Calculated properties

At the GGA-PBEsol level, Gd2Pt5Si2 in P4/mmm, tetragonal shows a single-crystal elastic constant C13 of 150.4 GPa, a single-crystal elastic constant C33 of 264.3 GPa, a single-crystal elastic constant C44 of 87.17 GPa, a largest atomic spin magnetic moment of 6.956 μ_B, a Voigt-Reuss-Hill Poisson ratio ν_VRH of 0.346 and a longitudinal sound velocity vl (polycrystalline) of 4.116 km/s. According to GGA-PBEsol, Cs2CaSnO4 in P-1 (P2/m order) has a volume of 17.2 A^3/atom. At the HSE level, MAX-phase Zr2InN (ε = +1% along [0001], all other strain components zero) shows a calculated band gap Eg of 0.00 eV. At the MACE-MPA-0 (machine-learned potential) level, CeNF in R-3m, rhombohedral (shear strain of +1.8% between the [1-100] and [0001] directions) shows an E_strained − E_unstrained of 0.980 meV/atom and a shear stress component of 1.193 GPa. At the r²SCAN level, SrMgLa2O5 in Immm shows a volume of 15.1 A^3/atom. At the DFT-LDA level, CeTeF in P4/nmm, tetragonal (remark: doubtful: it includes the strain energy of another functional's geometry) shows an E_form of -2.57 eV/atom. At the M11-L level, ScHI2 in R3m (+1.5% shear strain between [1-100] and [0001]) shows a reciprocal of the direction-averaged inverse hole effective mass of 1.208 m0. At the MACE-MPA-0 (machine-learned potential) level, Li3AsS3Te in R3m, rhombohedral shows a modulus of rigidity (Hill average) of 6.84 GPa, an isotropic Young's modulus in the Voigt–Reuss–Hill (VRH) scheme of 17.24 GPa, a single-crystal elastic constant C11 of 24.46 GPa, a single-crystal elastic constant C12 of 8.97 GPa, a single-crystal elastic constant C13 of 7.13 GPa and a single-crystal elastic constant C33 of 15.52 GPa. According to GLLB-SC, MgSn2I6 in C2/m, monoclinic has an electron band mass of 0.47 m0. According to HSE, Rb4BeAsP in P1 has an E − E(R3m ordering) of 0.268 meV/atom. According to HSE, KSrSb in P4/nmm, tetragonal (remark: doubtful) has a reciprocal of the direction-averaged inverse hole effective mass of 1.007 m0. At the PBEsol+SOC level, FeCo5Al4 in P4/mmm, tetragonal (pressurized to 5 GPa) shows a magnetic moment per atom of 0.50 μB/atom. At the r²SCAN level, rocksalt lanthanum nitride shows a bulk modulus of 131 GPa. In experiments on LaN (Fm-3m), the bulk modulus is 135.5 GPa (powder, high-pressure XRD). According to rVV10, CH6BF4N3 in R3m, rhombohedral (pressurized to 6 GPa) has a volume of 7.4 A^3/atom. In experiments on CH6BF4N3 (R3m) at ambient pressure, the volume is 9.73 Å³/atom (diffraction). At the MACE-MPA-0 (machine-learned potential) level, Ca2Pd3AgSn4 in P-4m2, tetragonal shows a bulk modulus of 66 GPa. At the MACE-MPA-0 (machine-learned potential) level, Ti9Mn3CN2 in P-3m1, trigonal shows a single-crystal elastic constant C44 of 75.72 GPa, a Voigt-Reuss-Hill Poisson ratio ν_VRH of 0.285, a longitudinal sound velocity vl (polycrystalline) of 6.917 km/s, a polycrystalline shear wave velocity of 3.792 km/s and a Debye characteristic temperature from elastic data of 524.6 K. According to r2SCAN-L, MgGeTeO6 in P312, trigonal has an E_form of -1.73 eV/atom. At the vdW-DF level, La3Cd2Sn2 in Immm, orthorhombic (remark: doubtful: it includes the strain energy of another functional's geometry) shows an E_form of -0.53 eV/atom. According to r²SCAN, Pd2AuBi4 in R-3m, rhombohedral (pressurized to 3 GPa) has a unit-cell parameter a of 4.556 Å, a cell parameter along the c axis of 28.41 Å, a density ρ of 12.15 g/cm³, a nearest-neighbor distance averaged over all atoms of 2.826 Å, a shortest bond length from Pd to its first coordination sphere of 2.762 Å and a first-shell Pd bond distance (max.) of 2.994 Å. According to SCAN, L12 TiAl3 in Pm-3m has an E_form of -0.40 eV/atom. Experimentally, TiAl3 (DO22, I4/mmm) has a formation enthalpy of -146.4 kJ/mol (298 K). At the rVV10 level, C31H19N3 in Cc, monoclinic (pressurized to 1.5 GPa) shows a first-shell H bond distance (max.) of 1.091 Å and a ΔV/V of -8.398 %. According to HSE, AgAu7CuSn2 in Cm, monoclinic has a calculated band gap Eg of 0.00 eV. According to r2SCAN+rVV10, CrCu5 in Cmmm, orthorhombic (using the CrNi5 cell parameters) has a calculated band gap Eg of 0.00 eV. According to r²SCAN, Rb2CuAuCl2Br4 in I4/mmm, tetragonal has an E_form of -1.21 eV/atom. At the r2SCAN-L level, KTaO3 in Pm-3m (+1% biaxial strain in the (110) plane) shows an electron band mass of 0.43 m0. As measured, unstrained KTaO3 (perovskite, Pm-3m) has an electron mass of 0.8 m_e (density-of-states, Seebeck coefficient). At the PBEsol+DMFT level, Pd3Al in P6_3/mmc, hexagonal shows a largest long-lived d-shell local moment in the paramagnetic state of 0.020 μ_B, a largest instantaneous d-shell moment m_inst of 0.679 μ_B and a quasi-particle mass in units of the bare band mass of 1.033. According to PET-OMat-S (machine-learned potential), Pu2Pt2Ga in P4/mbm, tetragonal (remark: not the ground state) has a frequency of the lowest Γ-point optical mode (negative values denote imaginary frequencies) of 35.76 cm-1. At the PBEsol+SOC level, Na4IrS4 in C2/m (remark: not the ground state) shows an electronic density of states near the Fermi level (within about 0.2 eV) of 0.707 states/eV per atom, a largest atomic spin magnetic moment of 0.873 μ_B and a largest magnitude of the atomic orbital moment μL of 0.233 μ_B. At the rVV10 level, Sb2Se2Te in R-3m, rhombohedral (-1% [0001] uniaxial strain) (remark: doubtful: the gap is so narrow that the bands may be crossed or inverted) shows a calculated band gap Eg of 0.10 eV. According to WC, Ti2VSi2 in P4/mbm, tetragonal (remark: doubtful: it includes the strain energy of another functional's geometry) has an E_form of -0.75 eV/atom. According to GFN1-xTB (tight binding), RePd12 in Im-3, cubic has a volume of 16.4 A^3/atom. According to r²SCAN, ordered Hf2Te2.5S0.5 in C2/m, monoclinic (remark: doubtful: the result may have an error that comes from the set-up or the analysis) has a mean radius of the first coordination shell around the hafnium site of 2.763 Å.